At the r2SCAN level, trigonal Cr₂N (P3̄1m, no. 162) shows a mean atomic volume of 10.3 Å3/atom. In experiments on it, the volume is 9.97 Å³/atom (diffraction).

At the revPBE level, monoclinic NbS₂Cl₂ (C2/m, no. 12) (remark: it relaxed far from the starting structure) shows an a-axis length of 6.474 angstrom, a length of lattice vector b of 11.280 angstrom, a c-axis lattice parameter of 9.800 angstrom and a ∠(a, c) of 113.66 °. Experimentally, it has a = 6.278, b = 11.091, c = 6.693 Å (crystal structure determination, on the paper's own axes).

At the PBE+D3 level, zircon-type YbPO₄ shows a mean atomic volume of 11.8 Å3/atom. When it is measured, the volume is 11.52 Å³/atom (diffraction).

At the LDA level, orthorhombic LaAl (Cmcm, no. 63) shows a mean atomic volume of 24.7 Å3/atom.